CdHgS₂ in P4̄m2
functional: r²SCAN
remark: without LO-TO splitting
highest-frequency Γ mode without LO–TO splitting: 281 cm^-1

ZrSiC₂ in P3m1
functional: PBEsol
remark: without LO-TO splitting
highest-frequency Γ mode without LO–TO splitting: 765 cm^-1

BaO₃ in Aea2, at a pressure of 7.5 GPa
functional: HSE06
remark: without LO-TO splitting
highest-frequency Γ mode without LO–TO splitting: 997 cm^-1

SnPS₃ in R3̄, uniaxial [112̄0] strain of -3%, laterally clamped
functional: rVV10
remark: without LO-TO splitting
highest-frequency Γ mode without LO–TO splitting: 529 cm^-1

MgZrRu4 in F-43m
functional: r²SCAN
remark: without LO-TO splitting
highest-frequency Γ mode without LO–TO splitting: 311 cm^-1

InAl₃Sb₂As₂ in R3m, using the InGa₃Sb₂As₂ cell parameters
functional: PET-OMAD-S (machine-learned potential)
remark: without LO-TO splitting
highest-frequency Γ mode without LO–TO splitting: 357 cm^-1

α-CF₄, at a pressure of 4 GPa
functional: r²SCAN+D3(BJ)
remark: without LO-TO splitting
highest-frequency Γ mode without LO–TO splitting: 1311 cm^-1

Pb₄Se₂STe in Cm
functional: HSE06
remark: without LO-TO splitting
highest-frequency Γ mode without LO–TO splitting: 170 cm^-1

Ca₃GeO in Imma, under biaxial strain of +0.75% in the (001) plane
functional: r²SCAN
remark: without LO-TO splitting
highest-frequency Γ mode without LO–TO splitting: 385 cm^-1

Hf2TiPt9 in P-3m1, -1.5% biaxial strain in the (0001) plane
functional: PBEsol
remark: without LO-TO splitting
highest-frequency Γ mode without LO–TO splitting: 204 cm^-1

zinc-blende SiGe, at a pressure of 1.5 GPa
functional: PBEsol
remark: without LO-TO splitting
highest-frequency Γ mode without LO–TO splitting: 414 cm^-1
lab value: Si0.5Ge0.5 (diamond-type random alloy, Fd-3m): highest zone-centre phonon 490 cm⁻¹ (film, 300 K, Raman scattering)

BaCu₃O₄ in Cmmm, under biaxial strain of +3% in the (010) plane
functional: r²SCAN
remark: without LO-TO splitting
highest-frequency Γ mode without LO–TO splitting: 572 cm^-1

Ra₂SrCaBr₈ in C2/m
functional: PBEsol
remark: without LO-TO splitting
highest-frequency Γ mode without LO–TO splitting: 156 cm^-1

Cd₂Zn₃O₅ in Imm2
functional: PBEsol
remark: without LO-TO splitting
highest-frequency Γ mode without LO–TO splitting: 525 cm^-1

TaW₃Ni₂ in Fmm2
functional: PBEsol
remark: without LO-TO splitting
highest-frequency Γ mode without LO–TO splitting: 361 cm^-1

TaNbMo₂P₄ in Pmm2
functional: HSE06
remark: without LO-TO splitting
highest-frequency Γ mode without LO–TO splitting: 444 cm^-1